We ran PET-OMat-S (machine-learned potential) on monoclinic WTaMoNi<sub>5</sub> intermetallic in Cm, monoclinic and found that its compression modulus is 225 GPa.

We ran EAM (force field) on TaMo in Fd-3m and found that its compression modulus is 230 GPa.

When Pt4Ni3PdAu4In4 in I4mm is calculated with PET-OMat-S (machine-learned potential), the compression modulus is 145 GPa.

We ran PBEsol on tetragonal FeIrNi<sub>6</sub> intermetallic in P4/mmm, tetragonal and found that its compression modulus is 235 GPa.

We ran r2SCAN on K2NiF4-type Ca<sub>2</sub>SiO<sub>4</sub> and found that its compression modulus is 172 GPa. In experiments on Ca2SiO4 (P21/c), the bulk modulus is 103 GPa (powder).

When monoclinic Ag<sub>2</sub>AuSn<sub>4</sub> intermetallic in C2/m, monoclinic is calculated with PBEsol, the compression modulus is 73 GPa.

We ran LDA on tetragonal MgSc<sub>2</sub>Fe intermetallic in P4/mmm, tetragonal and found that its compression modulus is 75 GPa.

When Se2O in C2 is calculated with HSE06+D3 (remark: doubtful: it relaxed to a cell whose proportions differ from the given one's by over 8%), the compression modulus is 16 GPa.

We ran SevenNet-l3i5 (machine-learned potential) on Mg6AgGa2 in P-62m and found that its compression modulus is 46 GPa.

When ZrPd3 in Pm-3m is calculated with r2SCAN, the compression modulus is 188 GPa.

When orthorhombic MgVGaO4 in No. 74 is calculated with MACE-MPA-0 (machine-learned potential), the compression modulus is 175 GPa.

We ran LDA on tetragonal LaMnAl<sub>6</sub> intermetallic in P4/mmm, tetragonal and found that its compression modulus is 85 GPa.

When tetragonal PtPd<sub>2</sub>Cu<sub>9</sub> intermetallic in I4/mmm, tetragonal (I4/mmm-ordered, unlike-pair fraction 67%) is calculated with EAM (force field), the compression modulus is 112 GPa.

We ran PET-OMat-S (machine-learned potential) on orthorhombic Ti<sub>3</sub>FeCu intermetallic in Fmmm, orthorhombic and found that its compression modulus is 110 GPa.

When TiBi in P213 is calculated with PET-OMAD-S (machine-learned potential), the compression modulus is 90 GPa.

When AgZn5 in Cmmm is calculated with PET-OMat-S (machine-learned potential), the compression modulus is 72 GPa.